First-principles data

Zr2S3Te in P3m1 by HSE06+D3(BJ) => density of states within about 0.2 eV of the Fermi energy 0.167 states/eV per atom, isotropic shear modulus μ (Hill approximation) 28.92 GPa, VRH Young's modulus 70.46 GPa, elastic stiffness constant C11 120.6 GPa, elastic stiffness constant C12 23.61 GPa, elastic stiffness constant C13 13.46 GPa
Mo in Im-3m, -0.8% biaxial strain in the (111) plane by OFR2 => density of states within about 0.2 eV of the Fermi energy 0.602 states/eV per atom, average band velocity magnitude at E_F 8.130 10⁵ m/s, direction-averaged Drude plasma frequency 8.780 eV, ħω_p,ab 8.784 eV, ħω_p,c 8.771 eV, direction-averaged ρλ 5.938 10⁻¹⁶ Ω m²; vs measured: Mo (Im-3m): product of resistivity and mean free path 7.7 10⁻¹⁶ Ω m² (film, 295 K, by Fuchs' model, Fuchs-Sondheimer fit of resistivity against thickness); unstrained Mo (Im-3m): plasma energy 7.46 eV (by Drude fit to optical constants), plasma energy 5.78 eV (from infrared Drude fit, optical), plasma energy 7.2 eV (295 K, Drude fit)
ScZrRhCu in F-43m, at 6 GPa by HSE => density of states within about 0.2 eV of the Fermi energy 0.565 states/eV per atom, average band velocity magnitude at E_F 4.844 10⁵ m/s
HfZrNiSi3 in Amm2, on the lattice of HfTiNiSi3 by r²SCAN => density of states within about 0.2 eV of the Fermi energy 0.506 states/eV per atom